{"formula": "In2GaAlN4", "sg": "Pm", "xc": "PET-OMat-S (machine-learned potential)", "atomic volume [Å³/atom]": 14}
{"formula": "wurtzite zinc selenide", "xc": "PET-OMAD-S (machine-learned potential)", "atomic volume [Å³/atom]": 22, "expt.": "volume 22.39 Å³/atom (diffraction)"}
{"formula": "Cu6SnSb", "sg": "Pmm2", "case": "+3% uniaxial strain along [001]", "xc": "BLYP", "remark": "doubtful: it relaxed to a cell whose proportions differ from the given one's by over 8%", "atomic volume [Å³/atom]": 16}
{"formula": "α-quartz silica", "xc": "GGA-PBEsol", "atomic volume [Å³/atom]": 13, "expt.": "volume 12.57 Å³/atom (diffraction)"}
{"formula": "Ti₅TaO₁₀", "sg": "Amm2, orthorhombic", "xc": "GGA-PBEsol", "atomic volume [Å³/atom]": 12}
{"formula": "NaCuInS₃", "sg": "Imm2, orthorhombic", "xc": "MACE-MPA-0 (machine-learned potential)", "atomic volume [Å³/atom]": 20}
{"formula": "Si₃C", "sg": "R3m, rhombohedral", "case": "-3% uniaxial deformation along [0001]", "xc": "r²SCAN", "remark": "doubtful: differences from other cells or methods may come from unequal k-meshes, smearings or other settings", "atomic volume [Å³/atom]": 15}
{"formula": "TaSiGe", "sg": "F222, orthorhombic", "xc": "MACE-MPA-0 (machine-learned potential)", "atomic volume [Å³/atom]": 15}